Simulation summary

As measured, Cd4GeS6 (Cc) has a band gap of 2.52 eV. When Cd4GeS6 (Cc) is calculated with PBE, the calculated E$_g$^dir is 1.307 eV.
We ran PET-OMAD-S (machine-learned potential) on AlInN$_2$ (No. 187) (remark: doubtful: it includes the strain energy of another functional's geometry) and found that its ΔE$_f$ is 0.0 eV per atom.
When unstrained Si3N4 (γ, spinel, Fd-3m) is measured, the band gap is 5.05 eV. We ran PBEsol on beta-trisilicon tetranitride (under biaxial strain of -1% in the (0001) plane) and found that its calculated E$_g$^dir is 4.289 eV.
We ran revPBE on Sc8AlInN10 (R-3m) (at 12 GPa) and found that its calculated E$_{gap}$ is 0.3 eV.
We ran LDA on tantalum disulphide (TaS$_2$) (No. 194) (lattice fixed to that of TaSe$_2$) and found that its DOS within ~0.2 eV of E$_F$ is 0.800 states/eV per atom.
We ran PET-OMat-S+D3(BJ) (machine-learned potential) on PbZnTe$_2$ (No. 187) (remark: without LO-TO splitting) and found that its highest Γ-point phonon frequency is 206 cm⁻¹.
When Hf$_3$ZrMo$_8$ (No. 160) is calculated with PET-OMAD-S (machine-learned potential) (remark: without LO-TO splitting), the highest Γ-point phonon frequency is 327 cm⁻¹.
We ran LDA on In$_2$Al$_2$N$_3$As (No. 8) (+1.2% [010] uniaxial strain) and found that its average volume per atom is 15 Å^3/atom.
We ran r2SCAN on K$_2$V$_2$O$_5$F$_2$ (No. 15) and found that its magnetic moment per atom is 0.0 μB per atom.
We ran TPSS on lutetium orthoniobate (LuNbO$_4$) (No. 13) and found that its calculated E$_{gap}$ is 3.4 eV.
We ran PBEsol on GaAlPAs (P3m1) (-1% biaxial strain in the (0001) plane) and found that its CBM effective mass is 0.31 m₀.
As measured, Fe (body-centered cubic, Im-3m) has a bulk modulus of 166.4 GPa (ultrasonic). When Fe (Fm-3m) is calculated with MACE-MPA-0 (machine-learned potential), the incompressibility is 63 GPa.